Computed values

| compound | symmetry | system | experiment | method | result |
|---|---|---|---|---|---|
| YCu4Be | P-6m2, No. 187 | - | - | r²SCAN | compression modulus 120 GPa |
| Ta16S31 | R3m | - | - | r²SCAN | highest magnetic moment on any atom 0.21 μB; volume magnetization μ0M 0.00 T; magnitude of the spin polarization at the Fermi level 0.00 %; energy of the lowest non-ferromagnetic order relative to the ferromagnetic state -6 meV per magnetic atom |
| KNa13Ra7Ba14Hg7As14S14 | P3, No. 143 | - | - | HSE | theoretical E_gap 1.6 eV |
| NbMo2O8 | P2_1/m, No. 11 | - | - | r²SCAN+rVV10 | density 4.79 g/cc; energy relative to the most stable decomposition products 24 meV/atom; cohesive energy 6.13 eV per atom |
| MgNiIn4Al4F30 | P-1 | - | - | r²SCAN+rVV10 | density 4.21 g/cc; energy relative to the most stable decomposition products 14 meV/atom; cohesive energy 4.67 eV per atom |
| RbSrLa(PO4)2 | P6_4, No. 172 | - | - | r²SCAN | cell volume per atom 15 Å^3/atom |
| Y3Bi2O | P4/nmm, No. 129 | (111) face | - | r²SCAN | specific surface energy 0.7 J/m² |
| thortveitite-type In2Si2O7 | - | - | volume = 11.89 Å³/atom (300 K, diffraction) | r²SCAN | cell volume per atom 12 Å^3/atom |
| Zn4Be12PoSe15 | R3m, No. 160 | - | - | r²SCANh | theoretical band gap in the presence of spin-orbit coupling 2.74 eV; density 4.83 g/cc; energy relative to the most stable decomposition products 56 meV/atom |
| Ag4Zn4Sn3O12 | R3m | - | - | HSE | E_f -1.2 eV per atom |
| Ba3SrCu8Te8 | Pm, No. 6 | - | - | r²SCAN | cell volume per atom 26 Å^3/atom |
| Nb9Se2S2 | C2/m, No. 12 | - | - | r²SCAN | cell volume per atom 19 Å^3/atom |